crystal & symmetry & system & theory & bulk modulus B$_{0}$ [GPa] & observed \\
\hline
niobium manganese gallium carbide NbMn$_{4}$Ga$_{2}$C$_{3}$ & R$\bar{3}$m, rhombohedral & - & r2SCAN & 165 & - \\
MnPd$_{2}$ intermetallic & P4/mmm, tetragonal & - & r2SCAN & 154 & - \\
Ba$_{3}$Fe$_{2}$ZrTi$_{2}$Ge$_{2}$N$_{6}$ & P4/nmm, tetragonal & - & PBEsol & 129 & - \\
Ca$_{3}$Lu$_{2}$CrFe$_{4}$C$_{10}$ & Amm2, orthorhombic & - & r2SCAN & 123 & - \\
Ti$_{2}$FeNiPbSb & R3m, rhombohedral & - & PBEsol & 134 & - \\
magnesium manganese bismuth telluride Mg$_{10}$MnBi$_{6}$Te$_{2}$ & Pm, monoclinic & - & r2SCAN+rVV10 & 33 & - \\
lithium cobalt nitride LiCoN & Pnma, orthorhombic & - & r2SCAN & 68 & - \\
V$_{15}$WFe$_{32}$Al$_{16}$ intermetallic & Im$\bar{3}$m, cubic & - & r2SCAN & 242 & - \\
Ta$_{5}$SiC$_{4}$ & P6$_{3}$/mmc, hexagonal & - & PBEsol & 291 & - \\
Fe$_{6}$AlTi$_{4}$O$_{16}$(AsO$_{4}$) & C2, monoclinic & - & r2SCAN+U & 122 & - \\
trizirconium tetranitride & R$\bar{3}$m, rhombohedral & - & r2SCAN & 214 & Zr3N4 (cubic, I-43d): bulk modulus = 224 GPa \\
vanadium gallium carbide V$_{3}$GaC$_{2}$ & P6$_{3}$/mmc, hexagonal & - & r2SCAN & 215 & - \\
pyrite-type ruthenia & - & spin polarisation off & r2SCAN & 312 & RuO2 (cubic Pa-3): bulk modulus = 399 GPa \\
zinc molybdenum oxide ZnMoO$_{3}$ & C2/c, monoclinic & - & r2SCAN+U & 208 & - \\
zirconium manganese silicide Zr$_{2}$Mn$_{3}$Si & P6$_{3}$/mmc, hexagonal & - & r2SCAN & 87 & - \\
platinum tin oxide PtSnO$_{4}$ & P2/m, monoclinic & - & r2SCAN & 214 & - \\
AgMn$_{4}$AsTe$_{3}$ & Pmm2, orthorhombic & - & r2SCAN+rVV10 & 29 & - \\
TiNbVSn intermetallic & P4/nmm, tetragonal & - & r2SCAN & 136 & - \\
Fe3GaO6 & Pna21 & - & r2SCAN & 188 & - \\
MgB3C2N & C2/c & - & r2SCAN & 153 & - \\
iron boride Fe$_{2}$B$_{7}$ & Pbam, orthorhombic & - & r2SCAN & 267 & - \\
silver mercury indium selenide AgHg$_{2}$InSe$_{4}$ & I$\bar{4}$2m, tetragonal & - & r2SCAN+rVV10 & 51 & - \\
Sr7Ga20O34Cl6 & R-3 & - & r2SCAN & 84 & - \\
RbOsO4 & I41/a & - & r2SCAN & 22 & - \\
cobalt chromium germanide Co$_{2}$CrGe & Fm$\bar{3}$m, cubic & - & r2SCAN+rVV10 & 229 & - \\
MnMoBO$_{4}$ & Pnma, orthorhombic & - & r2SCAN+U & 160 & - \\
sodium beryllate & I$\bar{4}$2d, tetragonal & - & r2SCAN & 101 & - \\
Lu2ScFe2Si3 & Cmcm & - & r2SCAN & 104 & - \\
Zr$_{2}$(CN$_{2}$)N$_{2}$ & P$\bar{3}$m1, trigonal & - & r2SCAN & 170 & - \\
B1 barium monoselenide & - & - & r2SCAN & 39 & bulk modulus = 43.4 GPa \\
BaMgPb & P4/nmm & - & r2SCAN & 31 & - \\
Mn$_{4}$Si$_{2}$B & I4/mmm, tetragonal & - & r2SCAN & 96 & - \\